Formula  Symmetry  Case  Theory  Theoretical E_gap [eV]  experiment
MgZnCd5O7  Cm  -  HSE  1.45  -
In5P2Sb3  I-4m2  -  GGA-PBEsol  0.00  -
cubic TiRuRhGe  No. 216  -  HSE  0.00  -
MoAs  P63/mmc  -  GGA-PBEsol  0.00  -
monoclinic Cu2ZnGeSe2S2  No. 5  -  HSE  1.29  Cu2ZnGeSe2S2 (alloy, I-4): band gap = 1.69 eV (film, external quantum efficiency edge)
trigonal Ta8SiC3  No. 164  -  r2SCAN+SOC  0.00  -
orthorhombic GaAl3N3P  No. 38  at p = 6 GPa  DFT-LDA  0.00  -
trigonal NbW3CN3  No. 156  -  HSE  0.00  -
SrBrCl  F-43m  -  GGA-PBEsol  4.65  -
orthorhombic Nb5Ni  No. 65  -  PBEsol+DMFT  0.00  -
hexagonal CaPt6B2  No. 191  -  vdW-DF-cx  0.00  -
orthorhombic Ba4SiGeO8  No. 31  at p = 16 GPa  DFT-LDA  4.98  -
W2Ti2CuAl3  P4mm  -  LAK  0.00  -
tetragonal LiZnSbO4  No. 82  -  HSE  3.85  -
VCl2  C2/m  +3% shear strain between [010] and [001]  r2SCAN+D3(BJ)-ATM  2.36  -
tetragonal Ga2Te5  No. 87  strained +1.2% in shear between [001] and [110]  HSE  1.64  Ga2Te5 (I4/m): smallest direct gap = 1.36 eV (film, optical absorption corrected for scattering)
GaAl6P4As3  R3m  +1% biaxial strain in the (11-20) plane  r2SCANh  2.07  -
orthorhombic GaAl3N4  No. 38  ε_[100] = +2%, uniaxial  HSE  4.47  GaAl3N4 (alloy, P63mc): band gap = 5.2 eV (film, doped, 295 K, photoluminescence)
monoclinic Na2K3Br5  No. 12  -  HSE  5.40  -
monoclinic Na2WO2F4  No. 12  -  DFT-LDA  2.44  -
Cd2Zn3S2Te3  R3m  at 0.5 GPa  DD-r2SCANH  1.24  -
rhombohedral Zr2CO  No. 166  at p = 6 GPa  HSE  0.00  -
orthorhombic CsPbBr3  No. 62  ε_[010] = -0.8%, uniaxial  DD-r2SCANH  4.82  -
orthorhombic Al3As2P  No. 44  -  r²SCAN  1.78  -